First-principles data

formula & space group & case & expt. & method & remark & result \\
\hline
cesium silver indium chloride double perovskite & Fm-3m & -2% strain applied along the [111] axis & - & MACE-MPA-0+D3(BJ) (machine-learned potential) & - & energy relative to the unstrained cell 1.023 meV/atom; uniaxial stress, positive in tension -0.558 GPa \\
Pd3Au2CoSn2 & Pmm2 & - & - & PBEsol & not the ground state & net magnetic moment 0.18 μB per atom \\
titanium dioxide & P42/mnm & lattice fixed to that of SnO2 & unstrained TiO2 (P42/mnm): highest zone-centre phonon 828 cm⁻¹ (300 K, polarised Raman) & rigid-ion Morse (force field) & without LO-TO splitting & highest zone-center phonon frequency 734 cm⁻¹ \\
Pb3GeO5 & I4/mcm & - & - & PBEsol & - & density 9.470 g/cm³; mean distance to the nearest neighbour 2.106 Å; lattice constant a 6.899 Å; lattice constant c 11.41 Å; mean distance from the Ge site to its 4 nearest neighbours 1.767 Å \\
PdPtAu2 & P-6m2 & - & - & LDA (VWN) & - & computed band gap 0.00 eV \\
Hf2ZrGeO8 & Pmm2 & - & - & LDA & - & computed band gap 1.21 eV \\
alpha-titanium & P63/mmc & +1.5% strain applied along the [1-100] axis & - & LDA & - & density of states within about 0.2 eV of the Fermi level 1.076 states/eV per atom; energy relative to the unstrained cell 1.022 meV/atom; uniaxial stress, positive in tension 1.328 GPa \\
Ni2GeO4 & Fd-3m & - & - & PBE+U & - & volume 10.3 Å³ per atom \\
PtNi5 & P2/m & - & - & LDA & - & density of states within about 0.2 eV of the Fermi level 1.751 states/eV per atom; spin polarisation near the Fermi level -74.47 %; largest spin moment on one atom 0.740 μB \\
LuBiTi2O6 & P4/mmm & at 6 GPa & - & r2SCAN & - & density of states within about 0.2 eV of the Fermi level 0.595 states/eV per atom \\
RbCaInP2 & P-4m2 & (001) biaxial strain, ε = +1.2% & - & PBEsol+D3(BJ) & - & energy relative to the unstrained cell 1.780 meV/atom; mean in-plane stress, positive in tension 0.819 GPa \\
InGaSe2 & R3m & -2.4% equibiaxial strain in (0001), other strain components zero & - & PBE0@PBE & - & computed band gap 1.88 eV \\